{"compound": "La2Co3", "space_group": "Cmce, No. 64", "method": "GGA-PBEsol", "unit-cell edge length a [Å]": 4.710, "b-axis length [Å]": 10.12, "unit-cell parameter c [Å]": 7.584, "mass per unit volume [g/cm^3]": 8.348, "average distance from each atom to its closest neighbor [Å]": 2.578, "distance from cobalt to the closest atom in its first coordination shell [Å]": 2.355, "observed": "a = 4.853, b = 10.35, c = 7.801 Å (diffraction, on the paper's own axes)"}
{"compound": "GeBi2Te4", "space_group": "R3m, No. 160", "method": "rVV10", "unit-cell edge length a [Å]": 4.424, "unit-cell parameter c [Å]": 42.29, "mass per unit volume [g/cm^3]": 6.957, "average distance from each atom to its closest neighbor [Å]": 3.076, "observed": "GeBi2Te4 (hexagonal, R-3m): density 7.54 g/cm³ (experimental density)"}